Within PET-MAD-S 1.6 (machine-learned potential), alpha-Zr₂N₂S is found to have an atomic volume of 14.6 Å³/atom. Experiment gives it a volume of 14.43 Å³/atom (diffraction).

Within PW91, BaAu₂ (P6/mmm, no. 191) (+1% (10-10) biaxial strain) is found to have an atomic volume of 28.8 Å³/atom. Experiment gives unstrained BaAu2 (P6/mmm) a volume of 27.44 Å³/atom (diffraction).

Zr₂Ag (I4/mmm, no. 139) (+1.5% (001) biaxial strain) was studied in EAM (force field) (remark: doubtful: it relaxed to a cell whose proportions differ from the given one's by over 8%), where its atomic volume equals 21.4 Å³/atom. When unstrained Zr2Ag (I4/mmm) is measured, the volume is 21.08 Å³/atom (diffraction).

Within r2SCAN, SrZn₂Sb₂ (P-3m1, no. 164) (+1.5% (0001) biaxial strain) is found to have an atomic volume of 27.8 Å³/atom. In experiments on unstrained SrZn2Sb2 (P-3m1), the volume is 27.06 Å³/atom (diffraction).

alpha-MoB₂ (P6/mmm, no. 191) (pressurized to 12 GPa) was studied in PBEsol, where its atomic volume equals 8.3 Å³/atom. In experiments on MoB2 (P6/mmm) at ambient pressure, the volume is 8.27 Å³/atom (diffraction).

Sc₂In (P6₃/mmc, no. 194) was studied in r2SCAN, where its atomic volume equals 23.0 Å³/atom.

rutile PtO₂ (P4₂/mnm, no. 136) was studied in PBE, where its atomic volume equals 11.4 Å³/atom.

half-Heusler TiCoSb (+2.4% (001) biaxial strain) was studied in rVV10, where its atomic volume equals 17.9 Å³/atom.

Within PET-OMAD-S (machine-learned potential), scheelite-type CaMoO₄ (I4₁/a, no. 88) is found to have an atomic volume of 12.8 Å³/atom. Measurements on it find a volume of 12.98 Å³/atom (diffraction).

Within WC, ordered KLiTe₀.₅S₀.₅ (Imma, no. 74) is found to have an atomic volume of 25.7 Å³/atom.

C54 TiSi₂ (pressurized to 6 GPa) was studied in optB88-vdW, where its atomic volume equals 13.9 Å³/atom. Experiment gives TiSi2 (Fddd) at ambient pressure a volume of 14.14 Å³/atom (diffraction).

Within rSCAN, PbSiGe₂ (P-4m2, no. 115) is found to have an atomic volume of 26.2 Å³/atom.